Simulation summary

crystal	space group	case	theory	remark	result	experiment
Li3PSe4	Pmn21	-	HSE06	-	calculated direct gap E_g,dir 3.016 eV	-
Ge2N2O	Imm2	-	HSE06	-	calculated E_g 4.27 eV	-
α-quartz GeO2	-	-	HSE06	-	volume per atom 14.1 A^3/atom	volume 13.53 Å³/atom (diffraction)
Pd3Pt3GeSi2	P-6	-	PBEsol	-	electrical resistivity at 300 K 22.8 micro-ohm cm	-
Hg2GeSiAs4	I-42m	-	PET-MAD-S 1.6 (machine-learned potential)	-	lowest zone-center optical phonon frequency (negative if imaginary) 47.29 cm⁻¹	-
Mg2Te3O	P21	-	r²SCAN	-	average Te-site bond length (first coordination sphere) 2.798 Å	-
Mg2PbSnS4	P2/m	-	PBEsol	doubtful	conduction-band effective mass 0.30 m_e	-
Ti2WCu	P4/mmm	-	vdW-DF-C09	-	formation energy -0.08 eV atom⁻¹	-
Mg3Ru2Ag	P4/mmm	-	r²SCAN+rVV10	-	density of states within about 0.2 eV of the Fermi energy 0.399 states/eV per atom; spin polarisation of the electronic states near the Fermi level -11.52 %; maximum site-projected spin moment 0.968 μB	-
Hf2GaPb3	P-4m2	at 3 GPa	PBEsol	-	density of states within about 0.2 eV of the Fermi energy 0.618 states/eV per atom	-
CsKBrI	R3m	+1% uniaxial strain along [0001]	PBEsol	-	ε_s 5.7	-
Y2Se3	R-3c	-	r²SCAN	-	conduction-band effective mass 0.88 m_e	-
P2Se	P21/m	+1.5% biaxial strain in the (001) plane, other dimensions held	r²SCAN+D3(BJ)	-	ΔE vs. the undeformed cell 4.031 meV atom⁻¹; avg. in-plane stress (+ = tension) 1.957 GPa	-
YScCSe	P-6m2	-	HISS	-	Voigt–Reuss–Hill shear modulus 80.66 GPa; Young's modulus (Voigt–Reuss–Hill average) 197.2 GPa; elastic constant C11 221.2 GPa; elastic constant C12 73.86 GPa; elastic constant C13 55.98 GPa; elastic constant C33 250.4 GPa	-
Ba2CuNiO4	C2/m	-2% biaxial strain in the (001) plane	PBEsol	-	calculated E_g 0.30 eV	-
K4Ba4As3P	P-43m	-	PBEsol	-	volume per atom 37.5 A^3/atom	-
Ba4AsP	P4/mmm	-	HSE06	without LO-TO splitting	highest optical phonon frequency at Γ 195 cm⁻¹	-
Ti2Cr3Mo	R-3m	-	OFR2	-	formation energy -0.04 eV atom⁻¹	-
KAuF4	I4/mcm	-	r²SCAN	-	lowest zone-center optical phonon frequency (negative if imaginary) 54.69 cm⁻¹	-
KNaLi2Be4Sb3P	Cm	-	PBE0	doubtful: it includes the strain energy of another functional's geometry	E_mix (ref. KNaLi2Be4P4 and KNaLi2Be4Sb4, both C2/m) 22.65 meV atom⁻¹	-
α-YC2	-	+1% biaxial strain in the (001) plane	PBEsol	-	density of states within about 0.2 eV of the Fermi energy 0.254 states/eV per atom; average electron speed at the Fermi level 9.362 10⁵ m/s; ΔE vs. the undeformed cell 2.241 meV atom⁻¹; avg. in-plane stress (+ = tension) 2.627 GPa	-
In3Ga2Al2Sb7	R3m	-	PBE0	-	calculated direct gap E_g,dir 0.973 eV	-
SrMg2H6	P-31m	-	r²SCAN50	-	calculated E_g 6.56 eV	-
Ba2CuAl2	R-3m	-	HSE06	-	volume per atom 33.9 A^3/atom	-